First-principles data

orthorhombic RbCu2VS4 [Ama2]
functional: r2SCAN+rVV10
volume: 22.1 Å³ per atom
observed: volume = 22.71 Å³/atom (293 K, diffraction)

orthorhombic K2Ga2As2O7 [Imm2]
functional: HSE06
calculated least direct gap: 4.90 eV

monoclinic Sr2(CO3)(SeO3) [Pm]
functional: r2SCAN, from the elastic constants
longitudinal sound speed of a polycrystal: 4.85 km/s
shear sound speed of a polycrystal: 2.67 km/s
Debye temperature from the elastic constants: 358 K

ScC2O3 [C2/m]
functional: r2SCAN+rVV10
net magnetic moment: 0.00 μB per atom

monoclinic K2SrSb2O7 [C2/c]
functional: r²SCAN
net magnetic moment: 0.00 μB per atom

tetragonal Ru2RhPt4H [I4/mmm]
functional: r²SCAN
width of the hyperbolic range of photon energy: 0.00 eV
chroma C*: 2
lightness L*: 89
redness a*: 0.00
yellowness b*: 2
least plasma energy over polarisations: 5.29 eV

rhombohedral TaB2PO8 [R3]
functional: r2SCAN, of the electrons alone, at long wavelengths
birefringence: 0.001
refractive index: 1.539

cubic SrZn3P3 [Pm-3n], element: Sr
functional: a learned potential, harmonic, on a structure that the potential relaxed and DFT didn't
lowest optical phonon at Γ (negative if imaginary) by a learned potential: -49 cm⁻¹
highest phonon at Γ without the LO shift by a learned potential: 392 cm⁻¹
lowest phonon among the waves that double the cell (negative if imaginary) by a learned potential: -46 cm⁻¹
most imaginary phonon (negative, or 0 if there is none) by a learned potential: -50 cm⁻¹
top of the phonon spectrum by a learned potential: 392 cm⁻¹